First-principles data

CsTlPb₂F₆ (cesium thallium lead fluoride) (#146), under biaxial strain of -1% in the (0001) plane / SevenNet-0 (machine-learned potential) / mean atomic volume: 22.5 Å³ per atom
Hf2Sn2SSe7, sheet / DFT-PBEsol / work function: 5.85 eV
ordered Ba₀.₅Sr₀.₅TiO₃ (#6) / PBEsol+U (remark: doubtful) / mean atomic volume: 12.4 Å³ per atom
AuCuMn2Sb2 (Cm), +1% uniaxial strain along [001], other dimensions held / MACE-MPA-0 (machine-learned potential) / energy relative to the unstrained structure: 0.595 meV/atom / axial stress under uniaxial loading (tensile positive): 0.910 GPa
ordered Zr₀.₅Ti₀.₅O₂ (#115), external pressure of 2 GPa / rigid-ion Morse (force field) / mean atomic volume: 11.1 Å³ per atom
Sr2GeMnO6 (P-3m1) / DFT-PBEsol (remark: not the ground state) / frequency of the lowest Γ-point optical mode (negative values denote imaginary frequencies): -57.53 cm-1
Mg2SnSiO6 (R3), -3% uniaxial strain along [0001] / DFT-PBEsol (remark: doubtful) / mh* (harmonic average over directions): 2.224 m₀
silicon(IV) oxide (SiO₂) (#46), under biaxial strain of -3.6% in the (001) plane / DFT-PBEsol / mean atomic volume: 16.9 Å³ per atom; vs measured: unstrained SiO2 (P3221): volume 12.58 Å³/atom (298 K, diffraction)